DFT results

SnSiO4 in P2, -1% biaxial strain in the (001) plane by PBEsol => computed band-gap energy 2.6 eV
Mg1 O8 Zn7 in C2/m, No. 12, -1% biaxial strain in the (001) plane by PBEsol => energy relative to the unstrained structure 1.832 meV per atom, direction-averaged in-plane stress σip (positive for tension) -2.869 GPa
2H-PbI2, -3% biaxial strain in the (0001) plane by rev-vdW-DF2 => cell parameter a 4.434 Å, unit-cell parameter c 7.230 Å, crystal density 6.218 g/cm³, mean nearest-neighbour distance 3.232 Å, smallest first-neighbour distance of iodine 3.232 Å, longest I–X distance (X = first-shell neighbor) 3.232 Å [measured: unstrained PbI2 (P-3m1): a = 4.555, c = 6.977 Å (diffraction); unstrained PbI2 (hexagonal, P-3m1): density = 6160 kg/m³ (298 K)]
Fe3 Mn2 Ni7 in Fmmm, No. 69, +1% biaxial strain in the (001) plane, other dimensions held by MACE-MPA-0 (machine-learned potential) => energy relative to the unstrained structure 3.101 meV per atom, direction-averaged in-plane stress σip (positive for tension) 4.257 GPa
MnO2 in P42nm, +1% uniaxial strain along [110], other dimensions held by PBE0 => computed band-gap energy 3.0 eV [measured: unstrained MnO2 (P42/mnm): band gap = 0.26 eV (powder)]
Al1 O6 Sc1 Y2 in R3, No. 146, on the lattice of ScIn2AlO6 by PBEsol => computed band-gap energy 4.5 eV
Ni1 Sb1 in F-43m, No. 216 by WC => average DOS within approximately ±0.2 eV of the Fermi level 0.808 states/eV per atom, Fermi velocity averaged over the Fermi surface 6.976 10⁵ m/s
Si5 Sn1 in Imm2, No. 44, at 2 GPa by PBEsol => atomic volume 22 Å³/atom
Ga2 N1 P1 in P3m1, No. 156 by PBE => crystal density 4.744 g/cm³, mean nearest-neighbour distance 2.090 Å, cell parameter a 3.555 Å, unit-cell parameter c 5.899 Å, average P-site bond length (4 nearest neighbors) 2.302 Å
I2 Sn1, 2D sheet by PBEsol => average two-dimensional elastic modulus E2D 15.06 N/m
Li13 Sn5 in P-3m1, No. 164, at 3 GPa by PBEsol => average DOS within approximately ±0.4 eV of the Fermi level 0.176 states/eV per atom
Li1 O6 Rb1 Ta2 in Amm2, No. 38, -1% biaxial strain in the (001) plane by PBE => longest Li–X distance (X = first-shell neighbor) 1.937 Å, out-of-plane strain normal to (001) 0.832 %
Fe2 Pd1 Pt1 in Pmmm, No. 47 by PBEsol => atomic volume 13 Å³/atom
rock-salt AgCl in Fm-3m, at 1 GPa by r2SCAN => computed minimum direct energy gap 3.594 eV [measured: AgCl (Fm-3m) at ambient pressure: smallest direct gap = 5.15 eV]
Co1 Ni3 in R-3m, No. 166 by PBEsol => magnetization M 0.9 μB/atom [measured: Co0.25Ni0.75 (alloy, fcc, Fm-3m): saturation moment per atom = 0.876 μB (298 K)]
HfGeN2 in P4/mmm by r²SCAN+rVV10 => atomic volume 12 Å³/atom
trigonal Mg3As2, +2% biaxial strain in the (10-10) plane, other dimensions held by PBEsol => computed minimum direct energy gap 0.755 eV [measured: unstrained Mg3As2 (cubic, Ia-3): band gap = 2.6 eV]
GaAl2Sb2As in P3m1, +3% biaxial strain in the (10-10) plane by PBEsol+D3(BJ) => lowest q = 0 optical phonon frequency ν_opt (minus sign if imaginary) 43.77 cm^-1
Cr1 Li1 S2 in C2/m, No. 12 by PBEsol => bulk modulus B0 67 GPa
AgO in P42/mmc by MACE-MPA-0 (machine-learned potential) => lowest q = 0 optical phonon frequency ν_opt (minus sign if imaginary) 91.77 cm^-1
Ca1 Ge3 S2 Se2 in P4/mmm, No. 123, on the lattice of CaSn3Se2S2 by PBEsol => computed minimum direct energy gap 0.262 eV
Pt2 Se5 Te3 Zr2, 2D sheet by PBEsol (remark: doubtful) => E_vac − EF 4.7 eV
TiHf2NbO8 in Cmm2 by r2SCAN => ΔHf -3.5 eV per atom
chalcopyrite MgSiAs2 by LDA => bulk modulus B0 65 GPa
B1 Si1 W2 in P-6m2, No. 187 by PBEsol => lowest q = 0 optical phonon frequency ν_opt (minus sign if imaginary) 149.3 cm^-1
Al2 As4 Ga3 Sb1 in R3m, No. 160 by GFN1-xTB (tight binding) (remark: without LO-TO splitting) => top zone-centre optical mode 339 cm^-1
Hf1 O3 Pb1 in I4/m, No. 87, +3% biaxial strain in the (001) plane by PBEsol => mh* (harmonic average over directions) 1.130 mₑ, energy relative to the unstrained structure 3.973 meV per atom, direction-averaged in-plane stress σip (positive for tension) 1.474 GPa
Mo4S3Se4Te in Pm, -0.5% uniaxial strain along [010] by HSE06@PBE => computed band-gap energy 1.0 eV
Hf1 Si4 Ti3 in Pmc2_1, No. 26 by r2SCAN => average DOS within approximately ±0.4 eV of the Fermi level 0.356 states/eV per atom, configurational energy (P21/m ordering taken as zero) 2.807 meV per atom
N6 Ta5 V1 in P-6, No. 174 by rSCAN (remark: doubtful: it includes the strain energy of another functional's geometry) => ΔHf -1.3 eV per atom
Cu2 Sc1 Ti1 in Pm, No. 6, on the lattice of ScZrCu2 by PBEsol => average DOS within approximately ±0.2 eV of the Fermi level 0.924 states/eV per atom, Fermi velocity averaged over the Fermi surface 1.822 10⁵ m/s
Ca3 Ga2 Mn2 in Pbcm, No. 57 by PBE => magnetization M 0.9 μB/atom